Q: What does MACE-MPA-0 (machine-learned potential) give for Nb12Pt2AgAl [P2/m] (remark: without LO-TO splitting)?
A: The ω_max(Γ) is 252 1/cm.

Q: What does DFT (PBEsol) give for NaLiCu2Se2 [P4mm] (+3% uniaxial strain along [001], other dimensions held) (remark: without LO-TO splitting)?
A: The ω_max(Γ) is 224 1/cm.

Q: What does PET-OMat-S (machine-learned potential) give for a 2D form of H2ZnO2 (biaxially strained in plane by +1%) (remark: without LO-TO splitting)?
A: The ω_max(Γ) is 3785 1/cm.

Task: estimate the r2SCAN+rVV10 result for GeSn2N4 [No. 122] (remark: without LO-TO splitting).
Answer: ω_max(Γ) 793 1/cm

Task: estimate the Stillinger-Weber (force field) result for ordered CdS0.5Se0.5 [No. 156] ((0001) in-plane biaxial strain of +2.25%) (remark: without LO-TO splitting).
Answer: ω_max(Γ) 353 1/cm

Task: estimate the SevenNet-0 (machine-learned potential) result for GaAlNP [No. 156] (remark: without LO-TO splitting).
Answer: ω_max(Γ) 408 1/cm

Task: estimate the PET-OMAD-S (machine-learned potential) result for scandium zinc aluminum oxide (ScZnAlO4) [No. 160] ((0001) in-plane biaxial strain of +2%) (remark: without LO-TO splitting).
Answer: ω_max(Γ) 695 1/cm

Task: estimate the PET-OMAD-S (machine-learned potential) result for tetragonal InTe [I4/mcm] (-2.25% uniaxial strain along [110], other dimensions held) (remark: without LO-TO splitting).
Answer: ω_max(Γ) 184 1/cm

Task: estimate the DFT (PBEsol) result for willemite-II silicon nitride [No. 220] (uniaxial ε_[111] = +2%, ε_⊥ = 0) (remark: without LO-TO splitting).
Answer: ω_max(Γ) 901 1/cm
Experimentally, unstrained Si3N4 (P63/m) has a highest zone-centre phonon of 1047 cm⁻¹ (Raman).

Task: estimate the Tersoff (force field) result for GeSi5 [No. 156] (at 4 gigapascals) (remark: without LO-TO splitting).
Answer: ω_max(Γ) 554 1/cm

Task: estimate the PET-MAD-S 1.6 (machine-learned potential) result for titanium niobium silicide (TiNbSi2) [No. 166] (remark: without LO-TO splitting).
Answer: ω_max(Γ) 404 1/cm

Q: What does DFT (PBE) give for a 2D form of ordered WSe1.5S0.5 (remark: without LO-TO splitting)?
A: The ω_max(Γ) is 388 1/cm.